First-principles data

When AlPS4 (space group I-4) is calculated with GGA-PBEsol, the mean atomic volume is 22.0 Å3/atom. Experiment gives AlPS4 (P222) a volume of 23.99 Å³/atom (diffraction). We ran SCAN on Ba2ZrTiO6 (space group Fm-3m) (+1.5% biaxial strain in the (001) plane, other dimensions held) (remark: doubtful) and found that its hole effective mass (harmonic mean over directions) is 1.278 m₀. We ran HSE06@PBE on KInTe2 (space group I4/mcm) (+1.5% biaxial strain in the (110) plane) and found that its theoretical energy gap is 1.67 eV. When rutile TiO2 (space group P42/mnm) (+2.4% biaxial strain in the (100) plane, other dimensions held) is calculated with r²SCAN0, the theoretical direct gap Eg,dir is 4.288 eV. In experiments on unstrained TiO2 (rutile, P42/mnm), the smallest direct gap is 3.2 eV.